With TPSS, we obtain for Ta$_3$VO$_{10}$ (tantalum vanadium oxide) (Pm, #6) (remark: doubtful: it includes the strain energy of another functional's geometry) a formation energy from the elements of -2.61 eV per atom.
With MACE-MPA-0 (machine-learned potential), we obtain for NaAgH$_2$O$_2$ (Pm, #6) (remark: doubtful: it relaxed to a cell whose proportions differ from the given one's by over 8%) a formation energy from the elements of -0.99 eV per atom.
With MACE-MPA-0 (machine-learned potential), we obtain for HfTi$_2$N$_3$ (hafnium titanium nitride) (P$\bar{3}$m1, #164) a formation energy from the elements of -1.78 eV per atom.
With rev-vdW-DF2, we obtain for WMoP2Cl2 (P-6m2) a formation energy from the elements of -0.09 eV per atom.
Calculations on Ho8Nd4Mn5Bi (Immm) with DFT (PBE) yield a formation energy from the elements of -0.02 eV per atom.
Calculations on K2SnO2 (Immm) with DFT (PBEsol) yield a formation energy from the elements of -1.14 eV per atom.
Calculations on M'-YTaO4 (P2/c) with DFT (LDA) (remark: doubtful: it includes the strain energy of another functional's geometry) yield a formation energy from the elements of -3.68 eV per atom. When YTaO4 (P2/c) is measured, the formation enthalpy is -2067 kJ/mol (M' monoclinic, powder, 298 K, oxide melt solution calorimetry with literature oxide enthalpies).
With PBEsol+D3(BJ), we obtain for InGaAs$_2$ (indium gallium arsenide) (C2, #5) (ordered variant in C2) (remark: doubtful: it includes the strain energy of another functional's geometry) a formation energy from the elements of -0.16 eV per atom.
Calculations on alpha-WP$_2$ with TPSS (remark: doubtful: it includes the strain energy of another functional's geometry) yield a formation energy from the elements of -0.36 eV per atom.
With DFT (r2SCAN), we obtain for Zr4In2BO (P-3m1) a formation energy from the elements of -1.01 eV per atom.
Calculations on ZrSe$_2$ (zirconium selenide) (Pca2$_1$, #29) with DFT (r2SCAN) yield a formation energy from the elements of -1.43 eV per atom.
With r2SCAN+rVV10, we obtain for Zr$_2$TiN$_3$ (zirconium titanium nitride) (P2/m, #10) (remark: doubtful: it includes the strain energy of another functional's geometry) a formation energy from the elements of -2.00 eV per atom.